Calculated properties

HSE06 predicts that Mg2TiNbO5N (space group P1) has a calculated band gap of 4.26 eV.

r2SCAN+U predicts that WCrF$_6$ (space group R32, No. 155) has a largest atomic moment of 2.38 μB, a magnetisation of 0.00 T and a lead of parallel spins over the best other order of -7 meV per magnetic atom.

r2SCAN+rVV10 predicts that Be$_3$SbP$_4$ (space group P2$_1$/m, No. 11) has a volume of 17.4 Å³ per atom.

r2SCAN predicts that LaPdSb (space group F-43m) has a largest coupling of a shear thickness vibration of 1.1 %, a largest transverse coefficient e31,f of a clamped film of 0.32 C/m² and a largest harvesting figure e31,f²/ε of 0.6 GPa.

r2SCAN predicts that Ca2TaTe4 (space group Cm) (remark: the magnetic order is undecided) has a largest atomic moment of 0.16 μB, a magnetisation of 0.00 T, a size of the spin polarisation at Fermi level of 6 % and a lead of parallel spins over the best other order of 1 meV per magnetic atom.

r2SCAN predicts that CoCr$_2$P$_3$ (space group Pnma, No. 62) has a net moment of 0.00 μB per atom.

PBEsol+DMFT at 600 K with a fixed double counting predicts that Al$_8$Pd$_4$Fe$_3$ (space group Pm$\bar{3}$m, No. 221) (double counting: fixed, bands: pbesol, kelvin: 600) has a magnetic ions' share of the states at the poorer edge of the gap by DMFT, taken as 0 if there is no gap or a wide band sets it of 0.00 %.

r2SCAN gives Pd$_3$Mg (space group P6$_3$/mmc, No. 194) a density of 9.35 g/cm³, an energy above competing phases of 21 meV/atom, a cohesive energy of 3.95 eV/atom and a states at Fermi level of 1.17 per eV per atom.

r2SCAN gives TaSn$_2$Tl$_2$O$_5$ (space group P2/c, No. 13) a net moment of 0.00 μB per atom.

r2SCAN gives La2NiSn6 (space group Amm2) a density of 7.24 g/cm³, an energy above competing phases of -1 meV/atom, a cohesive energy of 4.11 eV/atom and a states at Fermi level of 0.29 per eV per atom.

r2SCAN+rVV10 gives IrAsS3 (space group P1) a net moment of 0.00 μB per atom.

r2SCAN gives WBaRa$_2$O$_6$ (space group Fm$\bar{3}$m, No. 225) a net moment of 0.00 μB per atom.

r2SCAN predicts that the Si$_2$O$_3$F$_2$ (0001) surface (space group P321, No. 150) has an ionization potential of 9.69 eV.

the RPA on the bulk modulus (on r2SCAN's orbitals) predicts that WZrN$_2$ (space group Pnma, No. 62) has a bulk modulus by the RPA of 317 GPa.

r2SCAN gives VAlN$_2$ (space group P6$_3$/mmc, No. 194) an energy of formation of -1.37 eV per atom.

r2SCAN+rVV10 gives ScAsF$_8$ (space group P$\bar{1}$, No. 2) a volume of 13.3 Å³ per atom.

r2SCAN+U predicts that RuTi$_2$O$_6$ (space group P2$_1$/c, No. 14) has a volume of 10.6 Å³ per atom.

r2SCAN predicts that RuBi$_3$Sr$_2$O$_{12}$ (space group C2/m, No. 12) has a density of 6.52 g/cm³, an energy above competing phases of 23 meV/atom and a cohesive energy of 4.35 eV/atom.

r2SCAN predicts that HfPd$_2$O$_6$ (space group Pnnm, No. 58) has a density of 7.96 g/cm³, an energy above competing phases of 75 meV/atom and a cohesive energy of 5.00 eV/atom.

r2SCAN predicts that Mn2AuS3 (space group Ibam) has a largest atomic moment of 4.09 μB, a magnetisation of 0.00 T and a lead of parallel spins over the best other order of -88.3 meV per magnetic atom.

a learned potential, on a structure that the potential relaxed and DFT didn't predicts that CoMo$_2$As$_3$ (space group Imm2, No. 44) has a volume by a learned potential, on a structure that it relaxed and DFT didn't of 15.68 Å³ per atom, a formation energy by a learned potential, on a structure that it relaxed and DFT didn't of -0.187 eV per atom and an energy above rivals by a learned potential, on a structure that it relaxed and DFT didn't of 144 meV per atom.

r2SCAN predicts that LiCa6Ni5N6 (space group Pmmm) has a shear modulus of 53 GPa and a Young's modulus of 135 GPa.

r2SCAN gives the Al$_3$CoFe (02$\bar{2}$1) surface (space group P3m1, No. 156) a surface energy of 1.78 J/m².

r2SCAN+rVV10 predicts that monoclinic CrPbO$_4$ has a volume of 14.2 Å³ per atom. Experiment gives it a volume of 14.62 Å³/atom (diffraction).

r2SCAN gives NiCo$_8$Ge (space group Cmmm, No. 65) a volume of 11.0 Å³ per atom.

r2SCAN+rVV10 predicts that Sb$_2$SiS$_5$ (space group P2$_1$, No. 4) has a density of 3.42 g/cm³, an energy above competing phases of 29 meV/atom and a cohesive energy of 3.68 eV/atom.

PBEsol predicts that RuCo$_2$Mg$_3$ (space group P$\bar{3}$m1, No. 164) has a volume of 14.3 Å³ per atom.

r2SCAN predicts that VTaC$_2$ (space group R$\bar{3}$m, No. 166) has an energy of formation of -0.58 eV per atom.

PBEsol gives PdCo$_2$Y$_2$ (space group I4/mmm, No. 139) an energy of formation of -0.20 eV per atom.

r2SCAN predicts that the Heusler GaFeCo$_2$ (210) surface has a surface energy of 2.45 J/m².

r2SCAN gives B19 PtV (space group Pmma, No. 51) a density of 14.26 g/cm³, a cohesive energy of 5.84 eV/atom and a states at Fermi level of 0.851 per eV per atom.

r2SCAN predicts that In$_4$ScN$_5$ (space group R3m, No. 160) has a calculated least direct gap of 0.51 eV.